RbCdSb (space group P4/nmm), +1.2% biaxial strain in the (001) plane / DFT (LDA) (remark: without LO-TO splitting) / ω_max(Γ) 146 1/cm
NbW₂ (space group I4/mmm) / PET-MAD-S 1.6 (machine-learned potential) (remark: without LO-TO splitting) / ω_max(Γ) 229 1/cm
CuPt-ordered InGaAs2 (space group R3m), -1.5% biaxial strain in the (0001) plane, other dimensions held / PET-OMAD-S (machine-learned potential) (remark: without LO-TO splitting) / ω_max(Γ) 248 1/cm
ordered Ge₀.₃Si₀.₇ (space group R3m) / GFN1-xTB (tight binding) (remark: without LO-TO splitting) / ω_max(Γ) 445 1/cm; vs experiment: Ge0.3Si0.7 (alloy, Fd-3m): highest zone-centre phonon = 499 cm⁻¹ (film, Raman)
Cd₂PbSe₃ (space group I-4m2) / PET-OMAD-S (machine-learned potential) (remark: without LO-TO splitting) / ω_max(Γ) 176 1/cm
MgCd₂ZnSe₄ (space group Cm) / MACE-MPA-0+D3(BJ) (machine-learned potential) (remark: without LO-TO splitting) / ω_max(Γ) 277 1/cm
Sb2Te3 (space group R-3m), -1.5% biaxial strain in the (0001) plane / DFT (LDA) (remark: without LO-TO splitting) / ω_max(Γ) 177 1/cm; vs experiment: unstrained Sb2Te3 (rhombohedral, R-3m): highest zone-centre phonon = 165 cm⁻¹ (Raman spectroscopy)
WMo (space group Cmmm), -1.5% biaxial strain in the (010) plane / PET-OMAD-S (machine-learned potential) (remark: without LO-TO splitting) / ω_max(Γ) 250 1/cm